With PBE+D3(BJ), we obtain for TiWS2Se2 [No. 187] (using the WNbS2Se2 cell parameters) a density of states within about 0.2 eV of the Fermi level of 0.207 states/eV per atom.

Calculations on ReMoTe4 [No. 187] (P = 4.5 GPa) with LDA (VWN) yield a density of states within about 0.2 eV of the Fermi level of 0.561 states/eV per atom and a largest spin moment on one atom of 0.000 μB.

Calculations on L12 Pd3Fe (+1.6% isotropic strain within the (110) plane) with DFT-PBEsol yield a density of states within about 0.2 eV of the Fermi level of 0.941 states/eV per atom, a mean Fermi velocity of 2.909 10⁵ m/s, a spin polarisation near the Fermi level of -47.56 %, a largest spin moment on one atom of 3.265 μB, an energy relative to the unstrained cell of 7.509 meV/atom and a mean in-plane stress, positive in tension of 5.357 GPa. Experimentally, unstrained Pd3Fe (ordered AuCu3 type, Pm-3m) has an ordered moment of 2.73 μB (for Fe).

With DFT (LDA), we obtain for CoMnNbSc [No. 99] (remark: doubtful) a density of states within about 0.2 eV of the Fermi level of 0.446 states/eV per atom.